Task: estimate the r2SCAN+D4 result for BiBrCdO2 (P2_1/m, No. 11).
Answer: calculated smallest direct gap 3.339 eV

Task: estimate the HSE06@PBE result for a 2D form of SSeW (P-3m1, No. 164) (1L) (remark: doubtful).
Answer: electron affinity 3.64 eV

Q: What does PBE give for Se4Ti3(0001) surface (P6_3/m, No. 176) (film thickness 5.3 Å)?
A: The mean distance to the nearest neighbour is 2.498 Å, the distance between the film's outermost nuclei is 4.364 Å and the shortest distance between two atoms is 2.449 Å.

Q: What does revPBE give for the (0001) surface of 4H-Ge (P63/mmc) (13.4 Å film, hydrogen-capped) (remark: doubtful: it includes the strain energy of another functional's geometry)?
A: The surface energy relative to the bulk and H2 molecules is 0.259 J/m².

Task: estimate the RPBE result for HfNiSi2V(100) surface (I-4m2, No. 119) (film thickness 7.5 Å) (remark: doubtful: it includes the strain energy of another functional's geometry).
Answer: surface energy 1.76 J/m²

Task: estimate the LDA result for a neutral vacancy on the Sn sublattice (VSn) in stannous tungstate (I4_1md, No. 109) (24-atom supercell, referenced to the pure elements) (remark: doubtful: it includes the strain energy of another functional's geometry).
Answer: defect formation energy 0.93 eV

Task: estimate the PBE result for fcc zinc metal(001) surface (film thickness 3.8 Å).
Answer: calculated band gap 0.00 eV
In experiments on bulk Zn (P63/mmc), the band gap is 0 eV (a metal, no gap).

Task: estimate the HSE06@PBE result for a neutral Mg-on-Zn antisite (MgZn) in MgO2Zn (R-3m, No. 166) (64 atoms/cell).
Answer: calculated widest gap near the Fermi level 4.726 eV and calculated gap between filled and empty levels 4.726 eV
As measured, MgO2Zn (alloy, P63mc) has a band gap of 4.5 eV (film).